First-principles data

When TaNiGa [Cmcm] (biaxial ε_∥ = -2%, (010) plane) is calculated with DFT (r2SCAN), the volume is 14.0 Å³ per atom.
When K4InBrCl4 [Cm] (biaxial ε_∥ = +1.2%, (001) plane) is calculated with CHGNet 0.3.0 (machine-learned potential), the energy relative to the unstrained cell is 0.686 meV/atom and the mean in-plane stress, positive in tension is 0.275 GPa.
When ordered Hf0.5Ti0.5Br3 [P-31m] (biaxial ε_∥ = +1.5%, (11-20) plane) is calculated with r2SCAN+D3(BJ) (remark: doubtful: the run may have ended in a false, metastable or unconverged electronic or spin state), the density of states within about 0.2 eV of the Fermi level is 0.654 states/eV per atom, the spin polarisation near the Fermi level is 83.85 %, the largest spin moment on one atom is 0.672 μB, the energy relative to the unstrained cell is 2.061 meV/atom and the mean in-plane stress, positive in tension is 0.699 GPa.
When C16H8N2 [P-1] is calculated with rVV10, the volume is 10.1 Å³ per atom. In the lab, it shows a volume of 10.40 Å³/atom (293 K, diffraction).
We ran PET-MAD-S 1.6 (machine-learned potential) on Hf2TiSiO8 [P2/m] (P = 9 GPa) and found that its volume is 10.4 Å³ per atom.
We ran r2SCAN+D3(BJ) on CSe [P213] (remark: doubtful: two programs disagree under rev-vdW-DF2) and found that its calculated smallest direct gap is 2.421 eV.
When NaLiV3O7 [Fmmm] is calculated with PBE+U, the energy of formation is -2.45 eV per atom.
When In2CuTiS4 [Amm2] is calculated with DFT (PBEsol), the energy of formation is -0.52 eV per atom.